Calculated properties

HSE06@PBE run on Pb₂Cs₂Br₃Cl₃ (No. 166), (1,1) superlattice (remark: doubtful: the k-mesh, or the interpolation on it, may be too coarse) finished: theoretical energy gap = 2.2 eV [expt.: CsPbBr1.5Cl1.5 (alloy, Pnma): band gap = 2.6 eV (diffuse reflectance)]
DFT-PBEsol run on AuNiPdSn (P3m1) finished: mean atomic volume = 18 Å³/atom
PET-MAD-S 1.6 (machine-learned potential) run on InGaSb2 (P3m1), 2 + 2 superlattice finished: formation energy from the elements = -0.2 eV atom⁻¹
DFT-PBE run on Nb₂Ta₂C₂TeS (No. 31), (2,2) superlattice finished: average distance from S to its 6 nearest neighbors = 2.566 Å
LDA (VWN) run on Bi₂SeTe₂, sheet finished: theoretical energy gap = 1.0 eV
DFT-r2SCAN run on In₂AgNaSe₄ (No. 82), (1,1) superlattice finished: directional harmonic mean hole mass ⟨1/m_h*⟩⁻¹ = 0.412 mₑ
DFT-PBE run on Ti₂ZrHfSi₂Ge₂ (No. 6), (2,2) superlattice finished: near-Fermi-level density of states (DOS, window half-width ≈ 0.4 eV) = 0.386 states/eV per atom
PBE+D4 run on GaInTe₂, sheet, two monolayers stacked with a 180° twist, tellurium above gallium (remark: doubtful) finished: IP = 4.9 eV
WC run on GaScO₃ (No. 194) finished: directional harmonic mean hole mass ⟨1/m_h*⟩⁻¹ = 1.066 mₑ
r2SCAN+rVV10 run on WSSe, sheet (remark: doubtful) finished: CBM depth below vacuum = 4.0 eV
DFT-PBE run on Mg4S2SeTe (Pm) finished: formation energy from the elements = -1.2 eV atom⁻¹
DFT (LDA) run on NiPtFeMn (No. 160) (remark: not the ground state; doubtful: the average over energy may be far from the value at the Fermi level itself, and can even change the other way) finished: near-Fermi-level density of states (DOS, window half-width ≈ 0.4 eV) = 1.650 states/eV per atom
DFT-PBE run on GeBi₂Te₄, sheet, parallel-stacked bilayer, Te on top of Te finished: CBM depth below vacuum = 3.9 eV
DFT-r2SCAN run on LiRbSe (No. 129) finished: mean atomic volume = 27 Å³/atom
revPBE+D3(BJ) run on Zn₂Cd₄Se₃S₃ (No. 7), (2,2) superlattice finished: theoretical energy gap = 1.0 eV
DFT-PBEsol run on AlIn₃As₂P₂ (No. 8), (4,4) superlattice finished: theoretical energy gap = 0.5 eV
PBE+D3(BJ) run on MoVSSeTe₂ (No. 156), (1,1) superlattice finished: mean atomic volume = 21 Å³/atom
DFT-PBEsol run on SrSeS (No. 65), (1,1) superlattice finished: formation energy from the elements = -1.3 eV atom⁻¹
DFT-PBE run on NiCoSi₂Ge₂ (No. 123), (2,2) superlattice finished: near-Fermi-level density of states (DOS, window half-width ≈ 0.4 eV) = 0.311 states/eV per atom
DFT-PBEsol run on CdLiB₂ (No. 164), (2,2) superlattice finished: near-Fermi-level density of states (DOS, window half-width ≈ 0.4 eV) = 0.180 states/eV per atom
DFT-PBEsol run on GaAlLa₂O₆ (No. 123), (1,1) superlattice finished: static k value = 62
DFT-PBEsol run on Mg₂PI (No. 160) finished: conduction-band effective mass = 0.18 mₑ
DFT-r2SCAN run on Sn₂Cd₂SSe₂Te (No. 25), (2,2) superlattice finished: mean atomic volume = 26 Å³/atom
DFT-r2SCAN run on HgCdO₂ (No. 123), (1,1) superlattice (remark: doubtful: the average over energy may be far from the value at the Fermi level itself, and can even change the other way) finished: near-Fermi-level density of states (DOS, window half-width ≈ 0.4 eV) = 0.106 states/eV per atom
vdW-DF run on SnGeSi₄ (No. 119), (1,1) superlattice finished: formation energy from the elements = 0.1 eV atom⁻¹
DFT-PBEsol run on Ta₂Co (No. 225) finished: mass density = 13.82 g/cm³, mean nearest-neighbour distance = 2.541 Å, a-axis lattice constant = 5.869 Å, average distance from Co to its 8 nearest neighbors = 2.541 Å
PET-OMAD-S (machine-learned potential) run on MgSnGe₂N₄ (No. 8) finished: mean atomic volume = 13 Å³/atom
rev-vdW-DF2 run on GeSb₂Se₄, sheet, parallel-stacked bilayer with Se directly above non-interfacial Se (remark: doubtful) finished: WF = 5.8 eV
LAK run on TiHfN (No. 65), (1,1) superlattice finished: near-Fermi-level density of states (DOS, window half-width ≈ 0.4 eV) = 0.427 states/eV per atom
DFT-PBE run on GaAlAsSb (No. 6), (1,1) superlattice finished: compression modulus = 53 GPa
DFT-PBEsol run on InTaSe₂ (No. 187) finished: mean atomic volume = 23 Å³/atom
DFT-PBE run on GaAlSc₂N₄ (No. 8), (1,1) superlattice finished: directional harmonic mean hole mass ⟨1/m_h*⟩⁻¹ = 0.425 mₑ